Calculated properties

Compound; Space group; Case; measured; Functional; Remark; Result
Zr₃Ag₄Zn₂; No. 66; (110) face; -; r2SCAN+rVV10; -; work function Φ 4.5 eV
Mn₅OF₁₁; No. 1; -; -; r2SCAN+U; the magnetic order is undecided; "largest local moment 4.07 μB; Js 1.13 T; E(lowest non-FM order) − E(FM) 1 meV per magnetic atom"
TaNb4C4; I4/m; -; -; r2SCAN+rVV10; -; bulk elastic modulus 269 GPa
SrMg₂As₂; No. 164; gap: G0W0, wavelength: 532, height: 106; -; r2SCAN with the gap of G0W0 from r2SCAN, with independent particles; -; maximum principal index of refraction at λ = 532 nm 3.06
LaZnPO; P4/nmm; -; band gap 1.5 eV (approximate); HSE; -; calculated energy gap 1.4 eV
VO2; C2; -; VO2 (monoclinic M1, P21/c): bulk modulus 194 GPa (single crystal, 300 K, single-crystal XRD equation of state); r2SCAN+U; -; bulk elastic modulus 167 GPa
Tl₃Mn₂F₇; No. 139; -; -; r²SCAN; -; average volume per atom 17 Å³/atom
CuNiV₄O₁₂; No. 5; -; -; r2SCAN+U; -; ΔHf -2.0 eV per atom
Ba₃Cu₃Si₂; No. 166; -; -; phonons alone in PBEsol, at 300 K; -; electron MFP at room temperature 4.0 nm
ilmenite-type lithium metaarsenate; No. 148; temperature: 300, carriers: electrons, doping: 19; -; r²SCAN; -; "electron drift mobility along the second-best axis at room temperature from AMSET 99 cm²/(V s); polar optical phonon (POP) fraction of intrinsic electron scattering at room temperature 82 %; electron POP scattering rate at room temperature (undoped crystal) 28.4 per ps; μe (n = 10¹⁹ cm⁻³, 300 K, AMSET) 57 cm²/(V s); electron conductivity σn at room temperature (10¹⁹ electrons/cm³, AMSET) 91 S/cm; n-type PF_max at room temperature (AMSET, best axis) 4.1 μW/(cm K²)"
Sr₃Al₃Ge₂SbO₁₄; No. 150; -; -; Boltzmann equation in r2SCAN; -; "relative coherence contribution to the lattice thermal conductivity at room temperature (BTE, r2SCAN) 20.83 %; κL,max/κL,min at room temperature (r2SCAN, BTE) 1.49; lowest directional κL at room temperature (r2SCAN, phonon BTE) 2.05 W m⁻¹ K⁻¹; average frequency-normalised phonon broadening at room temperature at the r2SCAN level 2.3 %; mean κ_lat at room temperature obtained by solving the phonon Boltzmann equation with r2SCAN force constants 2.39 W m⁻¹ K⁻¹"
Er₅Ge₃C; No. 193; (0001) face; -; r²SCAN; -; γ_surf 1.1 J m⁻²
MnFeAl; No. 129; -; -; r2SCAN+rVV10; -; "ratio of the second-largest to the largest principal plasma energy 1; solar absorptivity of a planar surface 41 %; T_vis (daylight, 10 nm thick film) 26 %; LSPR quality factor −ε′/ε″ (λ = 633 nm) 0.20; reflectance at 633 nm 58 %; polarization-dependent reflectance difference (633 nm) 11 points"
Hf₂AlN MAX phase; -; -; -; r²SCAN; -; average volume per atom 16 Å³/atom
Y₄GeTe₃; No. 65; -; -; r2SCAN, with independent particles; -; "imaginary part of the film's refractive index at 365 nm 1.17; film n at 365 nm 2.71"
Ba₂GeTe₂Se₂; No. 11; -; -; r2SCAN+rVV10; -; ΔHf -1.5 eV per atom